Simulation summary

Q: What does PET-OMat-S (machine-learned potential) give for rock-salt zirconium monosulfide?
A: The cell volume per atom is 18 Å³ per atom.
Measurements on ZrS (P4/nmm) find a volume of 19.88 Å³/atom (diffraction).